Calculated properties

With r2SCAN, we obtain for Al4BNP4 (#160) an a-axis length of 3.582 Å, a cell length c of 44.73 Å, a ρ of 2.572 g/cm3 and an average nearest-neighbour interatomic distance of 2.113 Å.

Calculations on Pd6MgCa (#123) with r2SCAN yield an a-axis length of 4.022 Å, a cell length c of 7.984 Å, a ρ of 9.040 g/cm3 and an average nearest-neighbour interatomic distance of 2.779 Å.

With r2SCAN, we obtain for FeMgF6 (#148) (remark: doubtful: two programs disagree under PBEsol) an a-axis length of 5.031 Å.

With r2SCAN, we obtain for MoNbW8 (#2) an a-axis length of 5.272 Å, a length of lattice vector b of 5.273 Å, a cell length c of 6.350 Å, a ρ of 17.17 g/cm3, an average nearest-neighbour interatomic distance of 2.739 Å and a shortest Nb nearest-neighbour distance of 2.761 Å.

Calculations on zinc-blende SiGe (F-43m) (at 1.5 GPa) with r2SCAN yield an a-axis length of 5.512 Å, a ρ of 3.994 g/cm3, an average nearest-neighbour interatomic distance of 2.387 Å, a shortest Ge nearest-neighbour distance of 2.387 Å, a longest Ge bond length in the first coordination shell of 2.387 Å and a dilatation ΔV/V of -1.684 %.

With r2SCAN, we obtain for Cs3RbAu2P2 (Pm) (-1.5% biaxial strain in the (001) plane) an a-axis length of 6.399 Å, a length of lattice vector b of 6.547 Å, a cell length c of 6.872 Å, a ρ of 5.744 g/cm3, an average nearest-neighbour interatomic distance of 3.007 Å and a shortest P nearest-neighbour distance of 2.401 Å.

Calculations on AuCuPd2V6 (#38) (-2% strain applied along the [001] axis) with r2SCAN yield an a-axis length of 4.304 Å, a length of lattice vector b of 4.307 Å, a cell length c of 14.86 Å, a ρ of 9.390 g/cm3, an average nearest-neighbour interatomic distance of 2.573 Å and a shortest Cu nearest-neighbour distance of 2.636 Å.

With HSE06, we obtain for NiCN2 (nickel carbodiimide) (#166) ((0001)-plane biaxial strain: -4.5%) an a-axis length of 3.030 Å, a cell length c of 14.11 Å, a ρ of 4.383 g/cm3, an average nearest-neighbour interatomic distance of 1.434 Å, a shortest Ni nearest-neighbour distance of 2.085 Å and a longest Ni bond length in the first coordination shell of 2.085 Å.

With PBEsol, we obtain for scheelite-type calcium molybdate (#88) an a-axis length of 5.210 Å, a cell length c of 11.31 Å, a ρ of 4.329 g/cm3 and an average nearest-neighbour interatomic distance of 1.887 Å. Experimentally, it has a = 5.226, c = 11.43 Å (scheelite, 298 K, X-ray diffraction) and a density of 4.23 g/cm³ (powellite, specific gravity of mineral).

Calculations on Sn2TiS3Se3 (P3m1) (at 2 GPa) with r2SCAN+rVV10 yield an a-axis length of 3.639 Å, a cell length c of 17.41 Å, a ρ of 5.143 g/cm3, an average nearest-neighbour interatomic distance of 2.560 Å, a shortest Sn nearest-neighbour distance of 2.563 Å and a longest Sn bond length in the first coordination shell of 2.655 Å.

Calculations on Fe3MoSi2 (#123) (+0.8% strain applied along the [001] axis) with r2SCAN yield an a-axis length of 2.708 Å, a cell length c of 9.032 Å, a ρ of 8.011 g/cm3, an average nearest-neighbour interatomic distance of 2.384 Å, a shortest Mo nearest-neighbour distance of 2.625 Å and a longest Mo bond length in the first coordination shell of 2.708 Å.

With r2SCAN, we obtain for Al3Rh2Nb (#123) ((001)-plane biaxial strain: -2%) an a-axis length of 2.890 Å, a cell length c of 10.13 Å, a ρ of 7.454 g/cm3, an average nearest-neighbour interatomic distance of 2.602 Å, a shortest Al nearest-neighbour distance of 2.548 Å and a longest Al bond length in the first coordination shell of 3.065 Å.

Calculations on PdVS2 (#187) with PBEsol yield an a-axis length of 3.060 Å, a cell length c of 7.489 Å, a ρ of 6.056 g/cm3 and an average nearest-neighbour interatomic distance of 2.277 Å.

With r2SCAN, we obtain for Ca2CuO3 (dicalcium cuprate) (#71) an a-axis length of 3.248 Å, a length of lattice vector b of 3.784 Å, a cell length c of 12.10 Å, a ρ of 4.281 g/cm3, an average nearest-neighbour interatomic distance of 2.046 Å and a shortest O nearest-neighbour distance of 1.892 Å. When Ca2CuO3 (Immm) is measured, a = 3.259, b = 3.779, c = 12.239 Å (diffraction, on the paper's own axes) and the density is 4.28 g/cm³ (single crystal, directly measured density).

With r2SCAN+D3(BJ), we obtain for AgRhF4 (Cmmm) an a-axis length of 7.449 Å, a length of lattice vector b of 7.525 Å, a cell length c of 3.105 Å, a ρ of 5.472 g/cm3 and an average nearest-neighbour interatomic distance of 2.046 Å.

With r2SCAN, we obtain for NaK3Cs2H4F2 (#5) an a-axis length of 6.533 Å, a length of lattice vector b of 13.51 Å, a cell length c of 6.539 Å, a ρ of 2.652 g/cm3, an average nearest-neighbour interatomic distance of 2.554 Å and a cell angle beta (conventional cell) of 103.5 °.

Calculations on FeSi-type ruthenium monosilicide with HSE06 yield an a-axis length of 4.684 Å, a ρ of 8.350 g/cm3, an average nearest-neighbour interatomic distance of 2.362 Å, a shortest Ru nearest-neighbour distance of 2.362 Å and a longest Ru bond length in the first coordination shell of 2.869 Å. Measurements on it find a = 4.701 Å (powder) and a density of 8.3 g/cm³ (cubic, T^4).

Calculations on HfNb5 (#12) (-1% strain applied along the [100] axis) with r2SCAN yield an a-axis length of 10.28 Å, a length of lattice vector b of 3.358 Å, a cell length c of 6.734 Å, a ρ of 9.550 g/cm3, an average nearest-neighbour interatomic distance of 2.804 Å and a shortest Hf nearest-neighbour distance of 2.944 Å.

Calculations on face-centered cubic iridium with r2SCAN yield an a-axis length of 3.852 Å, a ρ of 22.33 g/cm3, an average nearest-neighbour interatomic distance of 2.724 Å and a minimum pair distance r_min around Ir sites of 2.724 Å. Experimentally, it has a = 3.83 Å and a density of 22.4 g/cm³ (298 K, rounded value).

With r2SCAN, we obtain for Cu2NiSc3 (#65) ((001)-plane biaxial strain: -3%) an a-axis length of 4.406 Å, a length of lattice vector b of 13.16 Å, a cell length c of 3.312 Å, a ρ of 5.543 g/cm3, an average nearest-neighbour interatomic distance of 2.726 Å and a shortest Cu nearest-neighbour distance of 2.741 Å.

With HSE06, we obtain for SnCuF6 (#2) an a-axis length of 5.253 Å, a length of lattice vector b of 5.369 Å, a cell length c of 5.449 Å, a ρ of 4.271 g/cm3 and an average nearest-neighbour interatomic distance of 1.935 Å.

Calculations on AlNiMnW (#216) with r2SCAN yield an a-axis length of 5.862 Å, a ρ of 10.70 g/cm3, an average nearest-neighbour interatomic distance of 2.538 Å, a shortest Ni nearest-neighbour distance of 2.538 Å and a longest Ni bond length in the first coordination shell of 2.538 Å.

With PBEsol, we obtain for GdCuO2 (P63/mmc) (-1% biaxial strain in the (0001) plane) an a-axis length of 3.554 Å, a cell length c of 11.33 Å, a ρ of 6.775 g/cm3, an average nearest-neighbour interatomic distance of 1.921 Å, a shortest O nearest-neighbour distance of 1.796 Å and a longest O bond length in the first coordination shell of 1.796 Å.

Calculations on Ca4YScSe6 (C2/m) with r2SCAN yield an a-axis length of 7.099 Å, a length of lattice vector b of 12.36 Å, a cell length c of 7.098 Å, a ρ of 4.348 g/cm3, an average nearest-neighbour interatomic distance of 2.855 Å and a cell angle beta (conventional cell) of 109.7 °.